Measurements on InP (P63mc) find a band gap of 1.42 eV (nanostructure, 300 K, photoluminescence). Within GLLB-SC, the (11-20) surface of wurtzite InP (P63mc) (8.4 Å film) is found to have a calculated smallest direct gap of 2.731 eV. An Ag-on-Ni substitution in Rh-Pt-Ni-Al compound RhPtNiAl3 (C2) (site fraction 1/4) was studied in PBE (remark: doubtful: it includes the strain energy of another functional's geometry), where its substitution energy equals 1.31 eV.